Computed values

Compound  Space group  System  Method  Remark  Result  expt.
monoclinic TaNbO5  P2/m  -  r²SCAN  -  computed band gap Eg 2.30 eV  -
hexagonal HfMoS4  P-6m2  -  LDA  doubtful  N(E) within ~0.2 eV of EF 0.150 states/eV per atom  -
Sn2TeS  P4/mmm  on the lattice of Pb2TeS  r²SCAN  -  single-crystal elastic constant C44 17.24 GPa; Poisson's ratio (Voigt–Reuss–Hill average) 0.206; longitudinal sound velocity vl (polycrystalline) 3.603 km/s; speed of sound (shear waves, polycrystal) 2.193 km/s; Debye characteristic temperature from elastic data 229.3 K  -
orthorhombic barium nickel tetrafluoride (BaNiF4)  Cmc21  -  RPBE  -  maximum local spin moment 1.704 μ_B  ordered moment 1.96 μB (for Ni, 4.2 K, powder neutron diffraction)
GeSiO4  I-4  -1% uniaxial strain along [001]  HSE06@PBE  -  computed band gap Eg 6.71 eV  -
trigonal TiTaN2  P3m1  -  PBEsol  -  average volume per atom 12.3 A^3/atom  -
trigonal ScAl3O6  P-3m1  at a pressure of 4 GPa  PBE  -  electron effective mass m* 1.91 m0  -
tetragonal Ta3Nb4N7  I4mm  -  PBE  -  enthalpy of formation -0.97 eV per atom  -
tetragonal Ba2CaTi3O9  P4/mmm  (001)-plane biaxial strain: +0.5%  PBE  -  strain perpendicular to the (001) plane -0.341 %  -
rhombohedral PbSi4C5  R3m  -  GFN1-xTB (tight binding)  -  min. optical phonon freq. at Γ (imag. as negative) 80.08 cm⁻¹  -
cubic NiSc  Pm-3m  -  rSCAN  -  computed band gap Eg 0.00 eV  -
trigonal ScCu2InO4  P-3m1  (0001)-plane biaxial strain: -1.5%  PBEsol  -  computed band gap Eg 0.76 eV  -
alpha-beryllium dichloride  -  (001)-plane biaxial strain: +2.4%  r²SCAN+D3(BJ)  -  electron effective mass m* 0.66 m0  -
orthorhombic Sb2S  Cmce  at a pressure of 2 GPa  PBEsol  -  average volume per atom 23.7 A^3/atom  -
orthorhombic Pb3CdSn2Se6  Cmmm  keeping the Pb3CdSn2S6 lattice  MS2  doubtful  N(E) within ~0.4 eV of EF 0.078 states/eV per atom  -
tetragonal lutetium orthoniobate (LuNbO4)  P-4m2  at a pressure of 10 GPa  HSE06@PBE  -  computed minimum vertical band gap 4.482 eV  -